Compound & Space group & System & Functional & Remark & Result & measured \\
\hline
Li$_{2}$TaNbO$_{6}$ & R3 & - & PBE0@PBE & - & theoretical energy gap 6.20 eV & - \\
SnMgO2 & P4/nmm & (100) surface, 6.2 Å film & DFT-PBE & - & surface energy σ 0.64 J m⁻² & - \\
Rb$_{2}$MnTe$_{2}$ & C2/c & neutral vacant Mn site (Va$_\text{Mn}$), 30-atom supercell & DFT-PBEsol & - & mean outward relaxation of the nearest neighbours around the defect 0.235 angstrom; max. displacement of host atoms 0.406 angstrom & - \\
Cd$_{2}$SSe & P3m1 & (11$\bar{2}$0) facet, 4.3 Å thick & PBE+D3(BJ) & doubtful: it includes the strain energy of another functional's geometry & surface energy σ 0.40 J m⁻² & - \\
NbSnS2Se2 & Cm & sheet, 2 layers & DFT (LDA) & - & near-Fermi-level density of states (DOS, window half-width ≈ 0.2 eV) 0.431 states/eV per atom & - \\
phenacite-type Ge$_{3}$N$_{4}$ & - & neutral vacant Ge site (Va$_\text{Ge}$), 28-atom supercell & PBE+D3(BJ) & doubtful & cell spin magnetic moment 4 μ_B; largest on-site spin moment 0.719 μ_B & - \\
TiSi & Cmmm & (100) facet, 9.0 Å thick & DFT-PBEsol & - & near-Fermi-level density of states (DOS, window half-width ≈ 0.2 eV) 0.778 states/eV per atom & - \\
SnSSe & - & nanosheet & DFT-PBEsol & - & conduction band minimum below the vacuum level 5.42 eV & - \\
SnGeSi8C10 & P1 & - & hybrid DFT (HSE06) & doubtful: it includes the strain energy of another functional's geometry & mixing enthalpy with respect to Cm SnSi$_{4}$C$_{5}$ and Cm GeSi$_{4}$C$_{5}$ 4.777 meV/atom & - \\
HfZr$_{2}$S$_{6}$ & P$\bar{3}$m1 & (11$\bar{2}$0) facet, 4.7 Å thick & hybrid DFT (HSE06) & - & theoretical minimum direct energy gap 1.417 eV & - \\
rhodochrosite (manganese carbonate) & R-3c, No. 167 & neutral V_{C} center, 40-atom host supercell & DFT (r2SCAN) & - & theoretical largest E$_{g}$ near the Fermi energy 1.124 eV; theoretical energy separation between the highest filled and lowest empty states 0.000 eV & - \\
rhombohedral Sb2Se3 & R-3m & sheet, 1 layer & r²SCAN+rVV10 & - & ionization energy 5.59 eV & Sb2Se3 (orthorhombic, Pbnm setting, Pnma): ionisation energy 5.13 eV ((100) face, XPS valence band edge and secondary electron cut-off) \\